Computed values

## orthorhombic LiBiO2 in Ibam, No. 72
r²SCAN+rVV10 results
average volume per atom: 14.3 Å^3/atom
measured: volume = 14.51 Å³/atom (diffraction)

## 10^18.65 cm⁻³ Al-doped 4H-SiC from growth at 1600 °C and anion share 0.7
VASP (PBEsol) results
log10 hole carrier concentration (cm-3): 17.95
log10 of the compensating charge density in cm⁻³: 12.98
supersaturation Δμ: -0.912 eV